DFT results

Q: What does HSE06+D3 give for spinel CdCr2Se4 (space group Fd-3m) (remark: D3 may have made this false)?
A: The shear modulus (isotropic average) is 28.4 GPa, the Young's modulus (isotropic average) is 76.3 GPa, the isotropic Poisson ratio ν is 0.346, the elastic tensor component C11 is 106 GPa, the elastic tensor component C12 is 71.1 GPa and the elastic tensor component C13 is 71.1 GPa.

Q: What does optB88-vdW give for BaV6O11 (space group P6_3/mmc)?
A: The spin magnetic moment of V is 1.31 Bohr magnetons.

Task: estimate the PBE+D3 result for PrRu4P12 (space group Im-3).
Answer: a 8.021 Å
When it is measured, a = 8.042 Å (filled skutterudite).

Q: What does r2SCAN+rVV10 give for CaZn2P2 (space group P-3m1)?
A: The mean atomic volume is 18.8 Å^3/atom.
Measurements on CaZn2P2 (P-3m1) find a volume of 19.31 Å³/atom (diffraction).

Q: What does HSE06+D3 give for EuGa2Se4 (space group Fddd)?
A: The net magnetization is 0.00 Bohr magnetons per atom.

Task: estimate the r2SCAN0 result for YCu2 (space group Imma).
Answer: a 4.290 Å, b 6.854 Å and cell length c 7.329 Å
In the lab, it shows a = 4.308, b = 6.891, c = 7.303 Å (diffraction, on the paper's own axes).

Task: estimate the vdW-DF3-opt2 result for full-Heusler Ni2VSn.
Answer: spin magnetic moment of V 0.94 Bohr magnetons

Task: estimate the LAK result for CsCl-type CsI (space group Pm-3m).
Answer: TO phonon frequency at Γ 61.3 cm⁻¹
Experimentally, it has a zone-centre TO phonon of 62 cm⁻¹ (infrared reflectivity oscillator fit).

Task: estimate the HSE06 result for CsCl-type CsBr (space group Pm-3m).
Answer: a 4.357 Å
Experiment gives CsBr (Pm-3m) a = 4.29 Å (cubic CsCl type, quoted experimental value).

Task: estimate the RPBE result for scheelite-type NaIO4 (remark: of the electrons alone, at long wavelengths).
Answer: refractive index (RI) 1.66 and birefringence magnitude 0.0412
As measured, it has a refractive index of 1.705 (powder, at 589 nm, in the basal plane, grain immersion in white light).

Task: estimate the revPBE result for beta-brass (CuZn).
Answer: a 2.991 Å
Measurements on CuZn (Pm-3m) find a = 2.94 Å (β', B2, phase below 450 °C).

Task: estimate the BLYP result for CeRhAs (space group Pnma).
Answer: shear modulus (isotropic average) 24.8 GPa, Young's modulus (isotropic average) 67.8 GPa, isotropic Poisson ratio ν 0.368, elastic tensor component C11 104 GPa, elastic tensor component C12 43.5 GPa and elastic tensor component C13 64.7 GPa

Q: What does optB88-vdW give for HfGeO4 (space group I4_1/a)?
A: The bulk modulus is 224 GPa.
As measured, it has a bulk modulus of 242 GPa (high-pressure angle-dispersive powder X-ray diffraction).

Q: What does LDA give for rock salt LiBr (space group Fm-3m)?
A: The shear modulus (isotropic average) is 21.9 GPa, the Young's modulus (isotropic average) is 53.8 GPa, the isotropic Poisson ratio ν is 0.231, the elastic tensor component C11 is 62.0 GPa, the elastic tensor component C12 is 18.9 GPa and the elastic tensor component C13 is 18.9 GPa.
Experiment gives it a shear modulus of 14.7 GPa (rock salt, 300 K, Hill average of single-crystal elastic constants, ultrasonic pulse), a Young's modulus of 37.67 GPa (NaCl structure, polycrystal, 298 K, Voigt-Reuss-Hill average of single-crystal constants, from single-crystal elastic constants), a Poisson's ratio of 0.259 (rock salt, 300 K, Hill average of single-crystal elastic constants, ultrasonic pulse), a C11 of 39.4 GPa (rocksalt) and a C12 of 18.8 GPa (rock salt, single crystal).

Task: estimate the HSE06+D3 result for CoBr2 (space group P-3m1) (remark: D3 may have made this false).
Answer: ε(0) 6.2

Q: What does revPBE give for ThOSe (space group P4/nmm)?
A: The E_form is -2.77 eV/atom.